Simulation summary

[rev-vdW-DF2] Ge2SbGaS5 (P3m1, No. 156): density = 4.419 g/cm³, mean distance to the nearest neighbour = 2.607 Å, lattice constant a = 3.768 Å, lattice constant c = 15.19 Å, mean distance from the S site to its first shell of neighbours = 2.675 Å
[DFT (PBEsol)] Sn2Zn3Ag3 (Pmm2, No. 25): density = 8.609 g/cm³, mean distance to the nearest neighbour = 2.745 Å, lattice constant a = 4.362 Å, lattice constant b = 5.666 Å, lattice constant c = 5.909 Å, mean distance from the Zn site to its first shell of neighbours = 2.868 Å
[DFT (PBEsol)] PbMnPAs (P3m1): density = 7.559 g/cm³, mean distance to the nearest neighbour = 2.395 Å, lattice constant a = 3.484 Å, lattice constant c = 7.692 Å, mean distance from the Mn site to its 4 nearest neighbours = 2.195 Å
[DFT (PBEsol)] Pt4P7Sb (R3): density = 9.518 g/cm³, mean distance to the nearest neighbour = 2.292 Å, lattice constant a = 8.286 Å, lattice constant c = 9.850 Å, mean distance from the P site to its 4 nearest neighbours = 2.375 Å
[DFT (PBE)] Fe2PAs (P-6m2): density = 7.019 g/cm³, mean distance to the nearest neighbour = 2.330 Å, lattice constant a = 3.405 Å, lattice constant c = 5.126 Å, mean distance from the Fe site to its 8 nearest neighbours = 2.401 Å
[DFT (PBE)] Pd2Ir2GeSi (P3m1, No. 156): density = 12.72 g/cm³, mean distance to the nearest neighbour = 2.486 Å, lattice constant a = 4.121 Å, lattice constant c = 6.193 Å, mean distance from the Pd site to its first shell of neighbours = 2.816 Å
[DFT (PBE)] InAu2 (P63/mmc, No. 194): density = 14.35 g/cm³, mean distance to the nearest neighbour = 2.830 Å, lattice constant a = 4.843 Å, lattice constant c = 5.798 Å, mean distance from the Au site to its first shell of neighbours = 3.067 Å
[DFT (PBEsol)] B1 scandium mononitride, -1% isotropic strain within the (001) plane: density = 4.444 g/cm³, mean distance to the nearest neighbour = 2.214 Å, shortest distance from Sc to its first shell of neighbours = 2.214 Å, longest distance from Sc to its first shell of neighbours = 2.248 Å, strain normal to the (001) plane = 0.509 % [measured: unstrained ScN (cubic, Fm-3m): density 4.21 g/cm³ (theoretical density)]
[DFT (PBEsol)] NbZr2CN2 (Pm, No. 6): density = 6.975 g/cm³, mean distance to the nearest neighbour = 2.177 Å, lattice constant a = 5.244 Å, lattice constant b = 2.993 Å, lattice constant c = 5.406 Å, β of the conventional cell = 117.7 °
[DFT (PBE)] Li4CuCoO4 (P2/m): density = 3.724 g/cm³, mean distance to the nearest neighbour = 1.943 Å, lattice constant a = 5.285 Å, lattice constant b = 2.812 Å, lattice constant c = 6.674 Å, β of the conventional cell = 105.6 °
[rVV10] Sn2Cd6Se5Te3 (Pm): density = 6.489 g/cm³, mean distance to the nearest neighbour = 2.909 Å, lattice constant a = 8.492 Å, lattice constant b = 4.267 Å, lattice constant c = 11.93 Å, β of the conventional cell = 90.19 °
[DFT (PBE)] Cd6SiGeO2 (Imm2): density = 6.798 g/cm³, mean distance to the nearest neighbour = 2.462 Å, lattice constant a = 6.230 Å, lattice constant b = 9.364 Å, lattice constant c = 6.760 Å, mean distance from the Cd site to its 2 nearest neighbours = 2.429 Å
[DFT (PBEsol)] ZnCdMg2O4 (P3m1, No. 156), P3m1 configuration, 30% heteroatomic pairs: density = 4.673 g/cm³, mean distance to the nearest neighbour = 1.993 Å, lattice constant a = 3.323 Å, lattice constant c = 21.58 Å
[DFT (PBEsol)] B2 rhodium aluminide (Pm-3m, No. 221): density = 8.191 g/cm³, mean distance to the nearest neighbour = 2.576 Å, lattice constant a = 2.975 Å, mean distance from the Rh site to its 8 nearest neighbours = 2.576 Å [measured: density 8.1 g/cm³ (X-ray), a = 2.99 Å (CsCl type)]
[DFT (LDA)] Co12TaMo3 (R-3m, No. 166): density = 11.15 g/cm³, mean distance to the nearest neighbour = 2.472 Å, lattice constant a = 4.985 Å, mean distance from the Mo site to its 12 nearest neighbours = 2.487 Å
[DFT (r2SCAN)] Al2PAs (Pmn21, No. 31): density = 3.068 g/cm³, mean distance to the nearest neighbour = 2.390 Å, lattice constant a = 3.941 Å, lattice constant b = 7.887 Å, lattice constant c = 5.567 Å, mean distance from the Al site to its 4 nearest neighbours = 2.414 Å
[DFT (r2SCAN)] cubic boron phosphide: density = 2.973 g/cm³, mean distance to the nearest neighbour = 1.964 Å, lattice constant a = 4.537 Å, mean distance from the P site to its 4 nearest neighbours = 1.964 Å [measured: density 2.97 g/cm³ (cubic, theoretical density), a = 4.538 Å (zinc blende, single crystal, 100 K, single-crystal XRD)]
[DFT (PBE)] Al2GaLuO6 (R3, No. 146): density = 6.363 g/cm³, mean distance to the nearest neighbour = 1.937 Å, lattice constant a = 5.081 Å, lattice constant c = 13.82 Å, mean distance from the Lu site to its 6 nearest neighbours = 2.244 Å
[DFT (r2SCAN)] Ir6GeSi2 (P-6, No. 174): density = 16.51 g/cm³, mean distance to the nearest neighbour = 2.407 Å, lattice constant a = 6.299 Å, lattice constant c = 3.754 Å, mean distance from the Ir site to its first shell of neighbours = 2.689 Å
[DFT (PBE)] NbTa (P4/nmm, No. 129), P4/nmm configuration, 75% heteroatomic pairs: density = 12.50 g/cm³, mean distance to the nearest neighbour = 2.863 Å, lattice constant a = 3.316 Å, lattice constant c = 13.24 Å
[DFT (PBE)] InNdBa2 (Fm-3m, No. 225): density = 5.351 g/cm³, mean distance to the nearest neighbour = 3.775 Å, lattice constant a = 8.718 Å, mean distance from the Ba site to its 8 nearest neighbours = 3.775 Å
[DFT (PBEsol)] Cd2CaSb2 (P-3m1, No. 164): density = 6.093 g/cm³, mean distance to the nearest neighbour = 2.923 Å, lattice constant a = 4.627 Å, lattice constant c = 7.473 Å, mean distance from the Sb site to its 7 nearest neighbours = 3.015 Å [measured: a = 4.649, c = 7.597 Å (diffraction)]
[DFT (r2SCAN)] CuAsF4 (R-3m, No. 166): density = 4.955 g/cm³, mean distance to the nearest neighbour = 2.094 Å, lattice constant a = 3.850 Å, lattice constant c = 16.80 Å, mean distance from the As site to its 8 nearest neighbours = 2.222 Å
[DFT (PBE)] AgCsF2 (P4/mmm, No. 123): density = 5.137 g/cm³, mean distance to the nearest neighbour = 2.787 Å, lattice constant a = 4.021 Å, lattice constant c = 5.574 Å, mean distance from the Ag site to its 6 nearest neighbours = 2.824 Å
[DFT (PBEsol)] PbCd2Te3 (P3m1): density = 5.964 g/cm³, mean distance to the nearest neighbour = 2.859 Å, lattice constant a = 4.614 Å, lattice constant c = 12.31 Å, mean distance from the Pb site to its 4 nearest neighbours = 3.122 Å
[DFT (LDA)] Pd3Sb (I-4, No. 82): density = 11.27 g/cm³, mean distance to the nearest neighbour = 2.608 Å, lattice constant a = 10.16 Å, lattice constant c = 5.036 Å, mean distance from the Sb site to its 9 nearest neighbours = 2.640 Å
[DFT (PBEsol)] CuTi (R-3m, No. 166): density = 6.694 g/cm³, mean distance to the nearest neighbour = 2.655 Å, lattice constant a = 2.655 Å, lattice constant c = 13.58 Å, shortest distance from Cu to another atom = 2.655 Å [measured: CuTi (amorphous): density 6.25 g/cm³]
[DFT (LDA)] WSO6 (P6/mmm, No. 191): density = 5.200 g/cm³, mean distance to the nearest neighbour = 1.750 Å, lattice constant a = 7.039 Å, lattice constant c = 6.964 Å, mean distance from the S site to its 6 nearest neighbours = 1.768 Å
[DFT (PBEsol)] VMn2Sn (Fm-3m): density = 8.858 g/cm³, mean distance to the nearest neighbour = 2.572 Å, lattice constant a = 5.940 Å, mean distance from the Sn site to its 8 nearest neighbours = 2.572 Å
[DFT (PBE)] In3PdAg2Au9 (P3m1, No. 156): density = 12.85 g/cm³, mean distance to the nearest neighbour = 2.770 Å, lattice constant a = 4.609 Å, lattice constant c = 17.14 Å, mean distance from the Pd site to its 11 nearest neighbours = 2.992 Å
[DFT (PBEsol)] AuAgZn2 (Fm-3m), +0.8% biaxial strain in the (001) plane: density = 11.94 g/cm³, mean distance to the nearest neighbour = 2.700 Å, shortest distance from Au to its first shell of neighbours = 2.700 Å, longest distance from Au to its first shell of neighbours = 2.700 Å, strain normal to the (001) plane = -1.847 %
[DFT (PBEsol)] PbLa3 (Pm-3m, No. 221): density = 8.371 g/cm³, mean distance to the nearest neighbour = 3.524 Å, lattice constant a = 4.983 Å, mean distance from the Pb site to its 12 nearest neighbours = 3.524 Å